## Mg2Pb3S3Se2 (space group R-3m), (11-20) surface, film 4.0 angstroms in thickness
HSE06 results
calculated direct band gap: 3.147 eV

## Li2OS2Sn (space group P1)
PBEsol results
hole conductivity effective mass (directional harmonic mean): 1.150 mₑ
formation energy referenced to the Cmc21 phases of Li2SnO3 and Li2SnS3: 23.85 meV/atom

## AlB2-type yttrium diboride, Na substitutional on Y, sublattice concentration 1/8
HSE06 results
remark: doubtful: it includes the strain energy of another functional's geometry
energy of substitution: 3.25 eV

## L12-ordered Fe3Pt, Au substitutional on Pt, sublattice concentration 1/8
r2SCAN results
cell parameter a: 3.748 Å
average distance from the impurity site to the 12 nearest atoms: 2.664 Å
relative change in volume per atom: 0.317 %

## Fe6MgP4 (space group P-6m2), neutral missing Fe atom (4-fold site), 33 atoms/cell
PBEsol results
remark: doubtful: the average over energy may be far from the value at the Fermi level itself, and can even change the other way
DOS near E_F (about ±0.4 eV): 0.991 states/eV per atom

## MgPd2Pt (space group P4/mmm), Au substitutional on Pd, sublattice concentration 1/16
r2SCAN results
cell parameter a: 3.964 Å
length of lattice vector c: 3.885 Å
average distance from the impurity site to the 12 nearest atoms: 2.803 Å
relative change in volume per atom: 0.528 %

## AlBaZn2 (space group R3m), neutral missing Ba atom, 32-site supercell, all Δμ = 0 relative to the elemental phases
r2SCAN results
defect formation energy: 2.06 eV

## CaF2-type cobalt disilicide, Cr substitutional on Si, sublattice concentration 1/16
HSE06 results
energy of substitution: 1.86 eV

## Ga3RhTi2 (space group P63/mmc), Ge substitutional on Ga (11-fold site), sublattice concentration 1/18
HISS results
DOS near E_F (about ±0.4 eV): 0.360 states/eV per atom

## Ca3FeN3 (space group Cmcm), (001) surface, 12.4 Å film
r2SCAN results
maximum atom-resolved spin moment: 2.322 μ_B

## AgCl3F3Te (space group Fmm2)
r2SCAN results
formation enthalpy: -1.23 eV per atom

## Pb4Se4SnTe (space group R-3m), (11-20) surface, film 4.3 angstroms in thickness
r2SCAN results
calculated band-gap energy: 1.57 eV
lab value: bulk Pb4Se4SnTe (alloy, Fm-3m): band gap = 0.14 eV (300 K, handbook value)

## Cu3Pt (space group Pm-3m), W substitutional on Pt, sublattice concentration 1/8
r2SCAN results
energy of substitution: 2.77 eV

## LaScNiP2 (space group P63mc), (10-10) surface, 3.5 Å film
HISS+SOC results
calculated direct band gap: 0.421 eV

## Ir3Ti4 (space group P-1), neutral missing Ir atom (site 2 of 3), titanium-rich, 28 atoms/cell
r2SCAN results
defect formation energy: 0.26 eV

## TaZn8 (space group I4/mmm)
HSE06 results
remark: doubtful: it includes the strain energy of another functional's geometry
formation enthalpy: 0.06 eV per atom